When rock-salt strontium selenide is calculated with PBE0@PBE, the computed direct gap Eg,dir is 4.440 eV. Experimentally, it has a smallest direct gap of 4.47 eV (single crystal, optical spectra).

When CoNi₃O₄ (space group Cmmm) (+3% strain along the [001] axis, no transverse cell relaxation) is calculated with r2SCAN+rVV10, the maximum local spin moment is 2.586 μB.

When a 2D sheet of MoReS₄ (+1.6% in-plane biaxial strain) is calculated with GGA-PBE, the average distance from each atom to its closest neighbor is 2.397 Å, the thickness excluding van der Waals radii is 3.177 Å, the distance from molybdenum to the closest atom in its first coordination shell is 2.405 Å and the distance from molybdenum to the furthest atom in its first coordination sphere is 2.472 Å.

We ran HSE06@PBE on alpha-gallium arsenate (space group P3₁21) (+2% (0001) biaxial strain, out-of-plane dimension fixed) and found that its computed direct gap Eg,dir is 4.921 eV.

We ran SevenNet-0 (machine-learned potential) on Pb₂ZrRuO₆ (space group Pmm2) and found that its ΔEf is -1.69 eV per atom.

We ran GGA-PBE on ordered Sn₀.₁Ge₀.₉ (space group R3m) and found that its ΔEf is 0.02 eV per atom.

When Co₂Fe₃ (space group R-3m) is calculated with GGA-PBEsol, the total magnetic moment per atom is 2.19 μB per atom.

When ScGaAl₂N₄ (space group Cm) is calculated with GGA-PBEsol, the directional harmonic mean hole mass ⟨1/mh*⟩⁻¹ is 2.243 m_e.